DFT results

optB86b-vdW predicts that alpha-CF4 in C2/c (at 1 GPa) has a calculated band gap of 9.63 eV.
r²SCAN predicts that C15 Co₂Nb in Fd3̄m (-2.4% [111] uniaxial strain) has a volume of 12.2 Å³/atom. Experiment gives unstrained Co2Nb (Fd-3m) a volume of 12.95 Å³/atom (diffraction).
HSE predicts that tetragonal MnCuSrGe₂ in I4̄m2 has a volume of 20.0 Å³/atom.
GGA-PBEsol gives tetragonal Sn₂CrO₆ in P4₂/mnm a net magnetic moment of 0.22 μB/atom.